Computed values

Compound	Symmetry	Case	Functional	Remark	Result	measured
Au	Im-3m	(110) slab, slab thickness = 11.5 Å	PW91	doubtful: it includes the strain energy of another functional's geometry	surface energy 0.67 J/m2	Au (Fm-3m): mean surface energy 1.4 J/m² (solid-vapor)
ordered Sn0.25Ge0.75O2	C222	-	HSE06@PBE	-	theoretical band gap 3.51 eV	-
manganese nickel telluride MnNiTe2	P-3m1	-	MS2	doubtful: it includes the strain energy of another functional's geometry	energy of formation -0.20 eV/atom	-
wurtzite CdTe	-	(10-10) slab, slab thickness = 8.1 Å	DFT (PBE)	-	electron affinity 3.95 eV	CdTe (F-43m): electron affinity 4.28 eV